Zr2CN (space group C2/m), ε_[010] = -2.4%, uniaxial by revPBE => density of states within about 0.4 eV of the Fermi energy 0.279 states/eV per atom
AlTa2IrCo8 (space group Cm) by GGA-PBE => density of states within about 0.4 eV of the Fermi energy 1.150 states/eV per atom, degree of spin polarisation around E_F -51.05 %, maximum atom-resolved spin moment 1.213 μ_B
Ti2GeSi3 (space group C222) by LAK => density of states within about 0.4 eV of the Fermi energy 0.336 states/eV per atom
Hf2Ti5N7 (space group C2/m), C2/m order with 48% unlike pairs by LDA (VWN) => density of states within about 0.4 eV of the Fermi energy 0.424 states/eV per atom
L10 NiPt, spins antiparallel between neighbouring (001) planes by DFT-LDA => density of states within about 0.4 eV of the Fermi energy 1.716 states/eV per atom, maximum atom-resolved spin moment 0.001 μ_B; vs experiment: Ni0.5Pt0.5 (alloy, Fm-3m): ordered moment 0.28 μB (for Ni, magnetic diffuse neutron scattering)
WReS2Te2 (space group Pmn21) by rev-vdW-DF2 => density of states within about 0.4 eV of the Fermi energy 0.308 states/eV per atom
MgFeO2 (space group Pmmm), (001) in-plane biaxial strain of +0.5% by GGA-PBE (remark: doubtful) => density of states within about 0.4 eV of the Fermi energy 0.644 states/eV per atom
VNb3S4Se4 (space group P-3m1), (0001) in-plane biaxial strain of +2% by PBE+D3(BJ) => density of states within about 0.4 eV of the Fermi energy 0.589 states/eV per atom, degree of spin polarisation around E_F 8.38 %, maximum atom-resolved spin moment 0.817 μ_B, strain energy 7.045 meV per atom, mean in-plane normal stress in the tension-positive convention 2.992 GPa
Co3NiSi8 (space group R-3m), -1% biaxial strain in the (0001) plane by DFT-LDA => density of states within about 0.4 eV of the Fermi energy 0.255 states/eV per atom, strain energy 2.862 meV per atom, mean in-plane normal stress in the tension-positive convention -3.733 GPa
WReCo2P2 (space group Pmn21) by DFT-LDA => density of states within about 0.4 eV of the Fermi energy 0.702 states/eV per atom
Ta3SnS6 (space group P63/mcm) by DFT-LDA => density of states within about 0.4 eV of the Fermi energy 0.255 states/eV per atom
Ti4Ni4GeSi3 (space group Pm) by r²SCAN => density of states within about 0.4 eV of the Fermi energy 0.483 states/eV per atom
L10 CoPt, FM state by GGA-PBE => density of states within about 0.4 eV of the Fermi energy 1.163 states/eV per atom, degree of spin polarisation around E_F -64.54 %, maximum atom-resolved spin moment 2.010 μ_B; vs experiment: CoPt (P4/mmm): ordered moment 1.7 μB (for Co, on a powder)
Cu6Al5 (space group C2/c) by GGA-PBEsol => density of states within about 0.4 eV of the Fermi energy 0.342 states/eV per atom
TaMo2N3 (space group P-6m2) by LDA (VWN) => density of states within about 0.4 eV of the Fermi energy 0.404 states/eV per atom
MnP-type PtSi by GGA-PBE => density of states within about 0.4 eV of the Fermi energy 0.255 states/eV per atom
Sn3C2Ge (space group P63mc), (0001) in-plane biaxial strain of -0.75% by optB88-vdW => density of states within about 0.4 eV of the Fermi energy 0.222 states/eV per atom
Mg10GeBi (space group C2) by AM05 => density of states within about 0.4 eV of the Fermi energy 0.437 states/eV per atom
AuCuGa4 (space group Pmn21), cell parameters taken from AuAgGa4 by PBE+D4 (remark: doubtful: the average over energy may be far from the value at the Fermi level itself, and can even change the other way) => density of states within about 0.4 eV of the Fermi energy 0.344 states/eV per atom
Nb7MoN8 (space group Pmm2), (010) in-plane biaxial strain of +2.4% by rev-vdW-DF2 => density of states within about 0.4 eV of the Fermi energy 0.261 states/eV per atom
Ag9In2Bi (space group P2/m) by GGA-PBEsol => density of states within about 0.4 eV of the Fermi energy 0.278 states/eV per atom
Hf2Zr3Ti3Si8 (space group Pmm2), under 12 GPa by SCAN => density of states within about 0.4 eV of the Fermi energy 0.467 states/eV per atom
Si6C5Ge (space group P3m1) by DFT-LDA (remark: doubtful) => density of states within about 0.4 eV of the Fermi energy 0.155 states/eV per atom
WMoIrO9 (space group P4mm) by DFT-LDA => density of states within about 0.4 eV of the Fermi energy 0.315 states/eV per atom
magnetite (Fe3O4) (space group Fd-3m) by DFT-LDA => density of states within about 0.4 eV of the Fermi energy 0.577 states/eV per atom, degree of spin polarisation around E_F -49.27 %, maximum atom-resolved spin moment 3.316 μ_B; vs experiment: ordered moment 4 μB (powder, for Fe, 298 K, A (tetrahedral) site, room temperature uncertain)
Hf4CN3 (space group C2/m), C2/m chemical order, 46% hetero-pairs by AM05 => density of states within about 0.4 eV of the Fermi energy 0.247 states/eV per atom
modified-fluorite RuO2, under 3 GPa by GGA-PBEsol => density of states within about 0.4 eV of the Fermi energy 0.477 states/eV per atom, enthalpy referenced to the rutile-type (P4₂/mnm) polymorph 27.37 meV per atom
Mg2CdCo3O6 (space group P3m1) by optB88-vdW => density of states within about 0.4 eV of the Fermi energy 0.710 states/eV per atom, degree of spin polarisation around E_F -88.32 %, maximum atom-resolved spin moment 2.589 μ_B
Sc2TaNbRu4Si4 (space group Pm), +1.12% shear strain between [001] and [100] by GGA-PBEsol => density of states within about 0.4 eV of the Fermi energy 0.576 states/eV per atom
Ni8SiGe3 (space group P-6m2), under 8 GPa by r²SCAN => density of states within about 0.4 eV of the Fermi energy 0.490 states/eV per atom
WN (space group P63mc), P63mc before relaxation by GGA-PBEsol => density of states within about 0.4 eV of the Fermi energy 0.387 states/eV per atom
CuMnSb (space group I-4m2), ε_[110] = +3%, uniaxial by BLYP => density of states within about 0.4 eV of the Fermi energy 0.376 states/eV per atom, maximum atom-resolved spin moment 3.871 μ_B; vs experiment: unstrained CuMnSb (F-43m): ordered moment 3.8 μB (single crystal, for Mn, single-crystal neutron diffraction at low temperature)